First-principles data

Within PBE+D3, ilmenite-type NiTiO3 (remark: D3 may have made this false) is found to have a spin moment per Ni atom of 1.49 μ_B. Measurements on it find an ordered moment of 2.3 μB (for Ni, neutron diffraction). full-Heusler Co2FeGe was studied in revPBE, where its spin moment per Co atom equals 1.44 μ_B and its spin moment per Fe atom equals 2.93 μ_B. In the lab, it shows an ordered moment of 2.56 μB (for Fe, 5 K, powder neutron diffraction). Within revPBE, monoclinic RhSi [P2_1/c] is found to have a lattice parameter a of 4.625 Å, a b-axis lattice constant of 4.611 Å, a c-axis length of 5.636 Å and a β of 115.18 °. In the lab, it shows a = 4.589, b = 4.573, c = 5.524 Å (powder, on the paper's own axes). Within PBEsol, harmonic, on the crystal relaxed again in that, zinc-blende GaAs [F-43m] (remark: without LO-TO splitting) is found to have a maximum zone-center phonon frequency (no LO-TO splitting) of 263 1/cm. When GaAs (F-43m) is measured, the highest zone-centre phonon is 269.1 cm⁻¹ (polycrystal, 295 K, micro-Raman). orthorhombic TbFeO3 [Pnma] was studied in PBE0 (remark: in its own antiferromagnetic order; 4f moments left out), where its net magnetic moment μ equals 0.0 μ_B/atom. Within MS2, PtAs2 [Pa-3] is found to have a bulk modulus B of 157 GPa. In experiments on it, the bulk modulus is 220 GPa (high-pressure equation of state). Within PBE0, spinel FeV2O4 is found to have a rigidity modulus μ of the isotropic aggregate of 59.6 GPa, a polycrystalline elastic modulus E of 161 GPa and a Poisson's ratio (polycrystalline average) of 0.353. T′-Nd2CuO4 [I4/mmm] was studied in r2SCAN meta-GGA, where its average volume per atom equals 14 Å³ per atom. In experiments on it, the volume is 13.45 Å³/atom (20 K, diffraction). Within revPBE, diamond-cubic Ge [Fd-3m] is found to have a longitudinal wave velocity v_l of 4.82 km/s, a transverse sound velocity of 3.00 km/s and a Debye temperature of 337 K. When it is measured, the longitudinal speed of sound is 5400 m/s, the transverse speed of sound is 3.207 km/s (cubic, 0 K) and the Debye temperature is 360 K (diamond, mean value). Within BLYP, Tm2CdS4 thiospinel (remark: 4f levels left out) is found to have a calculated E_g^dir of 1.19 eV. In experiments on it, the band gap is 2.4 eV (spinel). rock-salt PbTe was studied in rVV10, where its zone-center transverse-optic mode frequency ω_TO equals 30.6 1/cm. Experiment gives PbTe (Fm-3m) a zone-centre TO phonon of 3.9 meV (far-infrared reflection). Within r2SCANh, trirutile-type NiTa2O6 (remark: in its own antiferromagnetic order) is found to have a net magnetic moment μ of 0.0 μ_B/atom. Within RPA, A15 Ti3Au (r2SCAN-optimized structure) is found to have a cohesive energy E_coh of 4.59 eV per atom. zircon-type ErVO4 was studied in revPBE+D3, where its average volume per atom equals 13 Å³ per atom. As measured, it has a volume of 13.17 Å³/atom (diffraction). EuCdGeSe4 [Ama2] was studied in BLYP, where its lattice parameter a equals 11.153 Å, its b-axis lattice constant equals 11.074 Å and its c-axis length equals 6.899 Å. In the lab, it shows a = 10.752, b = 10.627, c = 6.674 Å (293 K, X-ray diffraction, on the paper's own axes). Within PBE0, LuSi [Cmcm] is found to have an average volume per atom of 20 Å³ per atom. Within PBE+D3, cubic Be2C [Fm-3m] is found to have an average volume per atom of 7 Å³ per atom. Experiment gives it a volume of 6.77 Å³/atom (diffraction). Within optB88-vdW, ferroelectric NaNO2 is found to have a calculated bandgap energy of 2.4 eV. Experimentally, NaNO2 (Imm2) has an optical gap of 3.14 eV (293 K). Within HSE06+D3, hexagonal ZrIrSn [P-62c] is found to have a formation energy of -1.0 eV per atom. tetragonal TmPO4 [I4_1/amd] was studied in r2SCAN meta-GGA (remark: the highest polar mode's), where its zone-center transverse-optic mode frequency ω_TO equals 1066 1/cm. Within revPBE, orthorhombic KIn(TeO3)2 [Pnma] is found to have a lattice parameter a of 13.934 Å, a b-axis lattice constant of 5.946 Å and a c-axis length of 8.973 Å. Experiment gives it a = 13.304, b = 5.834, c = 8.251 Å (298 K, diffraction, on the paper's own axes). CsCl-type RuGa was studied in r2SCAN meta-GGA, where its net magnetic moment μ equals 0.0 μ_B/atom. Within revPBE+D3, hexagonal Ce7Ni3 [P6_3mc] (remark: it relaxed far from the starting structure) is found to have a bulk modulus B of 58 GPa. Experiment gives it a bulk modulus of 24.6 GPa (298 K). Within MS2, cubic Laves phase NbCr2 is found to have a rigidity modulus μ of the isotropic aggregate of 41.2 GPa, a polycrystalline elastic modulus E of 117 GPa, a Poisson's ratio (polycrystalline average) of 0.421, a C11 of 275 GPa, a C12 of 232 GPa and a C13 of 232 GPa. In the lab, NbCr2 (Fd-3m) shows a shear modulus of 79.6 GPa (experiment quoted from Chu et al. 1995), a Young's modulus of 214.1 GPa (experiment quoted from Chu et al. 1995) and a Poisson's ratio of 0.34 (experiment quoted from Chu et al. 1995).